Relaxed structures from a DFT study of GaN (P63mc) with Y on 6.25% of the Ga sites (2.7×10²¹ cm⁻³); periodic array of neutral dopants, at the undoped r2SCAN lattice

They can include metastable forms, forms that only their symmetry keeps from distorting, and reference structures, such as a clean host or a free molecule. Many lattices were held, and may come from another functional.

A doped cell (Ga15YN16), relaxed in r2SCAN on the undoped crystal's lattice:
{"group": "P3m1", "cell": {"a": 6.368, "c": 10.369}, "sites": [["Ga", "1a", 0, 0, 0.2524], ["Ga", "1a", 0, 0, 0.7498], ["Ga", "1b", "1/3", "2/3", 0.0009], ["Ga", "3d", 0.3307, 0.1653, 0.9998], ["Ga", "3d", 0.3375, 0.1687, 0.5026], ["Ga", "3d", 0.5022, 0.0045, 0.2436], ["Ga", "3d", 0.5026, 0.0051, 0.7554], ["N", "1a", 0, 0, 0.0648], ["N", "1a", 0, 0, 0.5608], ["N", "1b", "1/3", "2/3", 0.2857], ["N", "1b", "1/3", "2/3", 0.811], ["N", "3d", 0.3295, 0.1647, 0.8142], ["N", "3d", 0.3348, 0.1674, 0.3127], ["N", "3d", 0.5016, 0.0033, 0.0575], ["N", "3d", 0.5129, 0.0258, 0.5714], ["Y", "1b", "1/3", "2/3", 0.4959]]}
